Calculated properties

compound & space group & system & measured & functional & result \\
\hline
Al$_3$CoNi$_3$Pt & P4mm & - & - & DFT (PBEsol) & bulk modulus 198 GPa \\
Ge$_5$S$_6$Sn & P2/m & - & - & PET-OMat-S (machine-learned potential) & shear modulus (Hill average) 33.82 GPa; Young's modulus (Hill average) 85.64 GPa; Poisson's ratio (Hill average) 0.266; longitudinal speed of sound in a polycrystal 4.881 km/s; transverse speed of sound in a polycrystal 2.756 km/s; elastic Debye temperature 331.1 K \\
HfZrMoTiO8 & P222 & +1.6% uniaxial strain along [010] & - & r²SCAN+D3(BJ) & largest spin moment on one atom 1.189 μB; energy relative to the unstrained cell 2.453 meV/atom; uniaxial stress, positive in tension 4.510 GPa \\
alpha-SrSiO3 & C2/c & -1.5% biaxial strain in the (010) plane, other dimensions held & - & HSE06 hybrid DFT & calculated smallest direct gap 6.606 eV \\
C$_{14}$H$_{12}$N$_2$Se$_4$ & P$\bar{1}$ & - & - & rVV10 & volume 11 Å³ per atom \\
Rh5Pt & P-62m & - & - & DFT (PBEsol) & elastic constant C33 451.0 GPa; elastic constant C44 77.68 GPa; Poisson's ratio (Hill average) 0.334; longitudinal speed of sound in a polycrystal 5.552 km/s; transverse speed of sound in a polycrystal 2.775 km/s; elastic Debye temperature 386.3 K \\
Hf$_2$PtSi$_2$ & Immm & - & - & DFT (PBEsol) & volume 16 Å³ per atom \\
MgPb3S3Se & R3m & +4.5% biaxial strain in the (0001) plane & - & AM05 & volume 26 Å³ per atom \\
C$_2$SeSn$_4$Te & P$\bar{6}$m2 & - & - & LDA (VWN) & density of states within about 0.2 eV of the Fermi level 0.436 states/eV per atom \\
AgF$_6$InLi$_2$ & R3 & on the lattice of NaLi2InF6 & - & evGW0@r²SCAN & calculated band gap 5.7 eV \\
dimorphite (As4S3) & Pnma & +0.5% biaxial strain in the (001) plane & - & mBEEF & hole mass (harmonic mean over directions) 2.151 m_e \\
As2S5 & C2/m & - & - & rev-vdW-DF2 & calculated smallest direct gap 1.279 eV \\
beta-BeO & - & +3% biaxial strain in the (100) plane & unstrained BeO (P63mc): refractive index = 1.724 (at 589 nm) & WC & onset of strong absorption (10 per μm) 7.320 eV; reflectance at 589 nm 7.441 %; refractive index at 589 nm 1.750; extinction coefficient at 589 nm 0.000; refractive index at 193 nm 2.000; extinction coefficient at 193 nm 0.003 \\
C$_2$Ta & P6/mmm & - & - & MS1 & density of states within about 0.2 eV of the Fermi level 0.423 states/eV per atom; mean Fermi velocity 8.160 10⁵ m/s \\
HfNbS$_8$Sn$_2$ & C2/m & - & - & r2SCAN meta-GGA & formation energy -0.9 eV per atom \\
Al2STe2 & Imm2 & - & - & HSE06 hybrid DFT & calculated smallest direct gap 3.450 eV; hole mass (harmonic mean over directions) 0.579 m_e \\
Co$_7$Fe$_2$Pt$_3$ & C2/m & - & - & r²SCAN+rVV10 & density of states within about 0.4 eV of the Fermi level 0.714 states/eV per atom; spin polarisation near the Fermi level -64.24 %; largest spin moment on one atom 3.173 μB \\
AlNb$_2$Rh$_2$Sb & I$\bar{4}$2d & - & - & HSE06 hybrid DFT & formation energy -0.8 eV per atom \\
Au$_6$LaSi$_2$ & P4/mmm & +1.6% biaxial strain in the (001) plane, other dimensions held & - & HSE06 hybrid DFT & density of states within about 0.2 eV of the Fermi level 0.336 states/eV per atom; energy relative to the unstrained cell 6.714 meV/atom; mean in-plane stress, positive in tension 3.414 GPa \\
rock-salt SSn & - & - & SSn (Pnma): longitudinal speed of sound = 3715 m/s (ultrasonic pulse echo), transverse speed of sound = 1701 m/s (ultrasonic pulse echo); SSn (phase not stated): Debye temperature = 270 K (80 K) & MACE-MPA-0 (machine-learned potential) & longitudinal speed of sound in a polycrystal 4.155 km/s; transverse speed of sound in a polycrystal 2.056 km/s; elastic Debye temperature 234.5 K \\
Cu$_4$PtRh$_3$ & P2/m & at 8 GPa & - & PET-OMat-S (machine-learned potential) & volume 13 Å³ per atom \\
C2H6Hg2O6S2 & C2/c & at 6 GPa & - & MACE-MPA-0+D3(BJ) (machine-learned potential) & lowest optical phonon at the zone centre (negative if imaginary) 31.16 cm⁻¹ \\
CoIrTa & P6$_3$/mmc & - & - & RPA@r²SCAN & formation energy -0.4 eV per atom \\
tetragonal CHN & - & at 1 GPa & CHN (phase I (tetragonal, high-temperature), I4mm) at ambient pressure: a = 4.63, c = 4.34 Å (diffraction) & HSE06+D3 & lattice constant a 4.187 Å; lattice constant c 4.218 Å; density 1.214 g/cm³; mean distance to the nearest neighbour 1.105 Å; shortest distance from C to its first shell of neighbours 1.083 Å; longest distance from C to its first shell of neighbours 1.149 Å \\
Mn$_2$O$_7$V$_2$ & C2/c & - & - & r2SCAN meta-GGA & net magnetic moment 0.9 μB per atom \\
IrO$_3$Y$_4$ & Cmmm & - & - & SevenNet-0 (machine-learned potential) & formation energy -2.2 eV per atom \\
beta-As2Te3 & R-3m & - & As2Te3 (C2/m): volume = 28.45 Å³/atom (diffraction) & SCAN+rVV10 & volume 28 Å³ per atom \\
BeMgMn$_2$Te$_4$ & Cm & +1.5% uniaxial strain along [010] & - & GW (G₀W₀@r²SCAN) & calculated band gap 3.1 eV \\
GaLaSe$_2$ & Cm & - & - & DFT (PBEsol) & volume 24 Å³ per atom \\
Pd$_3$PtSi$_4$Zr$_2$ & P$\bar{4}$m2 & - & - & HISS+SOC & density of states within about 0.2 eV of the Fermi level 0.263 states/eV per atom \\
RhPt6Ag3 & P3m1 & - & - & HSE12 & net magnetic moment 0.3 μB per atom \\
Mo$_2$PtSe$_4$Te$_2$ & P3m1 & - & - & r²SCAN+rVV10 & density 7.539 g/cm³; mean distance to the nearest neighbour 2.602 Å; lattice constant a 3.459 Å; lattice constant c 20.36 Å; mean distance from the Pt site to its 6 nearest neighbours 2.537 Å \\